First-principles data

compound & space group & case & method & remark & result & expt. \\
\hline
LaIrSi3 & I4mm & - & optB86b-vdW+U & - & average volume per atom 18 Å³/atom & volume 17.99 Å³/atom (diffraction) \\
LaPt4Al3 & R-3m & +2.25% biaxial strain in the (11-20) plane & r2SCAN meta-GGA & without LO-TO splitting & highest optical phonon frequency at Γ 329 cm-1 & - \\
HfAuCoZn & F-43m & - & PET-OMat-S (machine-learned potential) & not the ground state & average volume per atom 16 Å³/atom & - \\
Be5Cu & F-43m & - & DFT-LDA & - & bulk modulus B_0 142 GPa & - \\
ScSnTe & P4/nmm & at 2 GPa & r2SCAN-L & - & average volume per atom 25 Å³/atom & - \\
CoTiNi2N & P4/mmm & on the lattice of CoPtNi2N & HSE06 hybrid DFT & doubtful & net magnetic moment μ 0.1 μ_B/atom & - \\
PbGeTe4 & I422 & - & r2SCAN+SOC & - & DOS within ~0.2 eV of E_F 0.141 states/eV per atom & - \\
V6GaSb & Pm-3 & - & r2SCAN meta-GGA & - & DOS within ~0.2 eV of E_F 1.473 states/eV per atom & - \\
YMg2SbO6 & R3 & - & DFT (PBEsol) & - & arithmetic mean of the Voigt and Reuss shear moduli 77.92 GPa; VRH Young's modulus 198.0 GPa; C11 261.1 GPa; C12 110.3 GPa; C13 84.68 GPa & - \\
Sr2AgZn & Fm-3m & - & r2SCAN meta-GGA & - & average volume per atom 29 Å³/atom & - \\
Ga3AlAs3Sb & R3m & +3.6% shear strain between [0001] and [1-100] & HSE06 hybrid DFT & - & calculated smallest direct gap 0.660 eV; ΔE vs. the undeformed cell 3.805 meV per atom; τ 1.399 GPa & - \\
Y3Au2Ga & P4/mmm & +0.75% uniaxial strain along [100] & HSE12s+SOC & - & average volume per atom 23 Å³/atom & - \\